Calculated properties

Formula, Space group, Case, Method, Remark, Net moment [μB per atom], experimental value
Fe2GaC, No. 187, "(10-10) biaxial strain, ε = -1%", r2SCAN meta-GGA, -, 0.0, -
ferrous chloride (FeCl2), -, "freestanding sheet, in the unit cell of CuCl2", GGA-PBEsol, -, 1.3, -
WNiCoCu, F-43m, -, r2SCAN meta-GGA, doubtful, 0.5, -
Os2Fe4GaSn, Amm2, -2.4% biaxial strain in the (010) plane, DFT-LDA, -, 1.0, -
V3ZrS8, No. 166, -, r2SCAN+D3(BJ), -, 0.3, -
Sr2CoB2O6, C2/m, -, BEEF-vdW, -, 0.3, -
chromium ditelluride (CrTe2), No. 58, "(001) biaxial strain, ε = -1%", GGA-PBEsol, not the ground state, 0.0, unstrained CrTe2 (P-3m1): saturation moment per atom 0.7 μB (magnetisation)
Mo2V2S3Te5, No. 156, -, HSE06 hybrid DFT, -, 0.2, -